SrSnN2 in R-3m by r2SCAN+rVV10 => calculated energy gap 1.56 eV
trigonal GaGe2SbTe6 in No. 163 by HSE06 => calculated energy gap 0.78 eV
trirutile-type magnesium ditantalate by r²SCAN => calculated energy gap 3.40 eV [observed: band gap = 4.28 eV (absorption edge in optical transmission)]
hexagonal AlNb3O6 in No. 182 by G0W0 with spin-orbit coupling => calculated energy gap 2.08 eV
monoclinic Bi2ZrO4F2 in No. 14 by HSE06 => calculated energy gap 4.37 eV
CaSb2S4 in C2/m by HSE06 => calculated energy gap 1.72 eV
Pr2NiSn4 in Pnma by r²SCAN (remark: 4f levels left out) => calculated energy gap 0.00 eV
monoclinic MgZn2Se3 in No. 9 by DD-r2SCANH with spin-orbit coupling => calculated energy gap 3.25 eV
triclinic Li2Cu8B19C22N19I10 in No. 1 by HSE06 => calculated energy gap 0.58 eV
tetragonal Na4UO5 in No. 87 by HSE06 => calculated energy gap 4.09 eV
rhombohedral Ba5In2Se6 in No. 166 by HSE06 => calculated energy gap 1.57 eV
rhombohedral SnGeO3 in No. 148 by HSE06 => calculated energy gap 2.81 eV
orthorhombic ZnCoRhO4 in No. 74 by DD-r2SCANH with spin-orbit coupling => calculated energy gap 2.46 eV
orthorhombic Ag2BeSiO4 in No. 20 by r²SCAN => calculated energy gap 1.58 eV
orthorhombic Zn2AuInSn2Te8 in No. 16 by HSE06 => calculated energy gap 0.49 eV
Na2Si2O5 in P21 by r²SCAN => calculated energy gap 5.20 eV
MgAl2SiP4 in Pmc21 by DD-r2SCANH => calculated energy gap 2.77 eV
cubic dilithium oxide (Li2O) in No. 224 by DD-r2SCANH => calculated energy gap 6.06 eV [observed: Li2O (Fm-3m): band gap = 8.0 eV (single crystal)]
orthorhombic gallium(II) oxide (GaO) in No. 58 by r²SCAN => calculated energy gap 2.28 eV
PbSn2GeTe4 in Cm by r2SCAN+rVV10 => calculated energy gap 0.12 eV
Zn2AsP in Pca21 by r2SCAN+rVV10 => calculated energy gap 0.81 eV
LaBN2 in Cmc21 by HSE06 => calculated energy gap 3.17 eV
triclinic SbNOF6 in No. 2 by r2SCAN+rVV10 => calculated energy gap 3.46 eV
Te3Se3 in R3 by DD-r2SCANH with spin-orbit coupling => calculated energy gap 1.02 eV [observed: Se0.5Te0.5 (alloy, P3121): optical gap = 0.75 eV (approximate, nominal composition, optical absorption)]
tetragonal ordered Zr0.5Ti0.5RuRhAl in No. 122 by HSE06 => calculated energy gap 0.36 eV
1T-HfSe2 in P-3m1 by G0W0 with spin-orbit coupling => calculated energy gap 1.06 eV [observed: band gap = 1.13 eV (1T octahedral layered)]
rhombohedral Pr2NpO4Se in No. 166 by r2SCAN+U (remark: 4f levels left out) => calculated energy gap 1.85 eV
Mg6Sn2NH in Fm-3m by r²SCAN => calculated energy gap 0.00 eV
LaN in Imm2 by r2SCANh => calculated energy gap 1.57 eV
triclinic Sr3Ti2Ge(BO3)6 in No. 2 by r²SCAN => calculated energy gap 3.62 eV
rhombohedral Ba2PbTaO6 in No. 148 by LDA => calculated energy gap 0.00 eV
tetragonal ordered AlAs0.5P0.5 in No. 122 by HSE06+D3 => calculated energy gap 2.09 eV